DFT results

| compound | space group | system | measured | method | computed energy band gap [eV] |
|---|---|---|---|---|---|
| As2 Ga5 P3 | R3m, no. 160 | with the lattice vectors of In₅P₃As₂ | unstrained GaAs0.4P0.6 (alloy, F-43m): band gap 2.1 eV (300 K) | DFT (LDA) | 0.00 |
| Cu1 Se2 Zn1 | Pmc2₁, no. 26 | with the lattice vectors of CuZnS₂ | - | DFT-PBE | 0.00 |
| Ag3 Al2 Cu3 | Pm, no. 6 | - | - | DFT (LDA) | 0.00 |
| S1 Zn1 | P3m1, no. 156 | - | S1 Zn1 (cubic, F-43m): band gap 3.8 eV (single crystal) | HSE06@PBE | 3.43 |